{"compound": "Ag2SO4", "space_group": "Ccce", "method": "r²SCAN+D4", "conduction-band density of states effective mass [m₀]": 0.60, "minimum energy separation to the next conduction band for states near the CBM [eV]": 1.83, "electron effective mass in the lightest direction [m₀]": 0.47, "largest principal value of the conduction-band effective mass tensor [m₀]": 0.90, "CB to CB+1 separation ΔE at the CBM k-point [eV]": 2.18, "density of states effective mass of holes m_dh [m₀]": 1.06}
{"compound": "Zr3Sc2S7", "space_group": "C2/m", "method": "r2SCAN", "theoretical density [g/cm3]": 4.04, "decomposition energy (negative if stable) [meV/atom]": 31, "energy of cohesion [eV/atom]": 5.79, "D(E_F) [per eV per atom]": 0.38}
{"compound": "K3SbSe3S", "space_group": "Cmc21", "method": "HSE06", "computed minimum direct band gap [eV]": 2.52}
{"compound": "Pb3MgLi2", "space_group": "P4/mmm", "method": "r2SCAN", "net spin moment [Bohr magnetons per atom]": 0.00}
{"compound": "PdK2C2", "space_group": "Immm", "method": "r2SCAN", "atomic volume [Å³/atom]": 24.4}
{"compound": "PtTiSi", "space_group": "Pnma", "method": "r2SCAN", "theoretical density [g/cm3]": 10.17, "decomposition energy (negative if stable) [meV/atom]": -128, "energy of cohesion [eV/atom]": 6.07, "D(E_F) [per eV per atom]": 0.14}
{"compound": "delafossite CuAlO2", "space_group": "R-3m", "method": "HSE06", "static dielectric constant ε_0": 8.4, "experiment": "static permittivity 9.3 (single crystal, in the basal plane, infrared reflectance and fringe fit)"}
{"compound": "Ba4BN3H2", "space_group": "P-3m1", "method": "HSE06", "computed electronic band gap [eV]": 2.59}
{"compound": "PSeCl9", "space_group": "Ima2", "method": "HSE06", "computed electronic band gap [eV]": 3.16}
{"compound": "Rh4YLi", "space_group": "F-43m", "method": "r²SCAN with the coupling to phonons", "r2SCAN Sommerfeld coefficient [mJ/(mol K²)]": 43.79}
{"compound": "Sr4NaB3N6", "space_group": "Im-3m", "system": "gap: HSE06, wavelength: 589, thickness: 500", "method": "r²SCAN with independent particles and HSE06's gap", "independent-particle electronic dielectric constant": 3.84}
{"compound": "Hg2Sb3Br", "space_group": "C2/c", "system": "start: r²SCAN", "method": "G₀W₀@r²SCAN", "smallest direct energy gap from single-shot GW with r²SCAN orbitals and eigenvalues [eV]": 1.51, "r2SCAN-based G0W0 direct–fundamental gap difference [eV]": 0.22}